First-principles data

Calculations on zinc-blende ZrC (F-43m) with PBE yield a total energy with respect to the NaCl-type structure of 616.9 meV/atom.
With PET-OMAD-S (machine-learned potential), we obtain for Hf2TiMoC4 (C2/m) (uniaxial [010] strain of -0.5%) a cell volume per atom of 11 Å3/atom.
Calculations on TiMoRu2 (P4/mmm) with PET-OMat-S (machine-learned potential) yield an E_form of -0.3 eV/atom.
Calculations on Al2PAs (P3m1) (applied [0001]–[1-100] shear of +1.2%) with GLLB-SC (remark: doubtful) yield an electron band mass of 0.37 m_e.
With r2SCAN+D3(BJ), we obtain for Ga2TeSe (R3m) (ε_biax = -3.6% in the (0001) plane, all other strains zero) (remark: without LO-TO splitting) a maximum zone-center phonon frequency (no LO-TO splitting) of 312 cm⁻¹.
With PBEsol, we obtain for ScAl3B2N6 (Cm) an electron band mass of 1.91 m_e.
Calculations on beta-quartz silicon(IV) oxide with PET-OMat-S (machine-learned potential) yield a cell volume per atom of 14 Å3/atom. Measurements on SiO2 (P6222) find a volume of 13.23 Å³/atom (diffraction).
With PBEsol, we obtain for Ge3Si5 (P3m1) (biaxially strained by -0.5% in the (0001) plane) an out-of-plane strain ε⊥ for the (0001) orientation of 0.175 %.